Simulation summary

Compound, Space group, System, Functional, Remark, Result, lab value
ZrNbNi2, Pm, -3.6% uniaxial strain along [010], DFT (r2SCAN), -, a-axis lattice constant 3.260 Å; unit-cell parameter b 3.829 Å; c lattice constant 5.194 Å; ρ 8.133 g/cm^3; mean nearest-neighbour distance 2.533 Å; minimum first-shell distance around Nb 2.573 Å, -
SbNbP2I2, P-6m2, -, DFT (LDA), -, E_f -0.05 eV atom⁻¹, -
CuSnF6, R-3, "ε_[0001] = -2%, uniaxial", PET-OMat-S (machine-learned potential), -, V/N 14.1 Å^3/atom, unstrained CuSnF6 (R-3): volume = 13.12 Å³/atom (diffraction)
lautite (CuAsS), -, +0.5% (010) biaxial strain, DFT (r2SCAN), -, a-axis lattice constant 11.39 Å; unit-cell parameter b 3.756 Å; c lattice constant 5.436 Å; ρ 4.869 g/cm^3; mean nearest-neighbour distance 2.275 Å; minimum first-shell distance around S 2.271 Å, "CuAsS (Pnma): a = 11.356, b = 3.754, c = 5.453 Å (diffraction, on the paper's own axes); unstrained CuAsS (lautite, Pna21): density = 4.9 g/cm³ (measured)"
TaNbSb2, Imm2, -, DFT (PBEsol), doubtful, polycrystalline shear modulus in the Voigt-Reuss-Hill approximation 52.87 GPa; Young's modulus (Voigt–Reuss–Hill average) 141.2 GPa; VRH Poisson's ratio 0.335; longitudinal wave speed c_L in a polycrystal 4.531 km/s; shear sound speed (polycrystalline) 2.257 km/s; θ_D from elastic constants 274.6 K, -
farringtonite Mg3P2O8, -, -, WC, -, calculated band gap 5.10 eV, -
CrMoN2, P3m1, -, DFT (PBE), doubtful, E_f -0.44 eV atom⁻¹, -
NaTi6Cr2O13, R-3, -, PBE+U, -, E_f -3.00 eV atom⁻¹, -
Nb3MoRu5Co3, Pmm2, -, MACE-MPA-0 (machine-learned potential), -, bulk modulus K 226 GPa, -
Co2Pd, Cmcm, spin polarization neglected, DFT (PBEsol), -, DOS within ~0.2 eV of E_F 2.857 states/eV per atom; E − E(FM start) 325.3 meV per Co atom, -
Ti4SeS7, -, "free-standing 2D crystal, uniaxial strain of +0.75% parallel to the shortest primitive vector", DFT (PBEsol), "doubtful: the cells may differ in a second way, such as a distortion that only some of them made, so their differences needn't come from the stated change", elastic strain energy -0.003 meV per atom; 2D uniaxial stress σ (positive in tension) 0.486 N/m, -
In5AlP6, P-4m2, -, vdW-DF, doubtful: the result may owe much to the strain of another method's geometry, conduction-band effective mass 0.09 m_0, -
Mn3Ni3AsP2, P-6, -, MS2, -, net spin moment 0.84 μB/atom, -
BaSrHf2O6, Fm-3m, -, DFT (LDA), without LO-TO splitting, top zone-centre optical mode 863 cm⁻¹, -
Lu2Si3N4O3, P-42_1m, cell parameters taken from La2Si3N4O3, DFT (PBE), -, calculated smallest valence-to-conduction band gap at the same k-point 3.201 eV, -
InGaPAs, Cm, -, WC, doubtful: it includes the strain energy of another functional's geometry, E_f -0.26 eV atom⁻¹, -